DFT results

ditin trisulfide in C2/m, monoclinic was studied in rev-vdW-DF2, where its volume equals 23.2 Å³/atom. Experiment gives Sn2S3 (Pnma) a volume of 23.28 Å³/atom (diffraction).

Within PET-MAD-S 1.6+D3(BJ) (machine-learned potential), ordered MoSe1.6Te0.4 in Cm, monoclinic is found to have a lowest q = 0 optical phonon frequency ν_opt (minus sign if imaginary) of 45.82 cm⁻¹.

CdRb2K2P2 in R3m, rhombohedral was studied in PBEsol, where its E_f equals -0.31 eV/atom.

The (0001) surface of Ba3MnN3 in P63/m (10.9 Å film) was studied in PET-OMat-S (machine-learned potential), where its surface energy σ equals 0.30 J/m^2.

Within DD-r²SCANH, scandium sesquiselenide in C2/c, monoclinic is found to have a calculated largest Eg near the Fermi energy of 1.509 eV and a calculated energy gap between occupied and unoccupied states of 1.509 eV. In experiments on Sc2Se3 (Fddd), the band gap is 2.13 eV.

TaRuO4 in I41md was studied in PBEsol (remark: doubtful), where its B0 equals 262 GPa.

NiScP in Pnma, orthorhombic was studied in r2SCAN, where its cell parameter a equals 6.333 Å, its b-axis lattice constant equals 3.734 Å, its lattice constant c equals 7.038 Å, its ρ equals 5.373 g cm⁻³, its mean NN distance equals 2.432 Å and its separation of the closest pair of atoms equals 2.324 Å.

Within LDA, the (001) surface plane of GaScY in Pnma, orthorhombic (8.2 Å thick layer) is found to have a calculated band gap of 0.00 eV.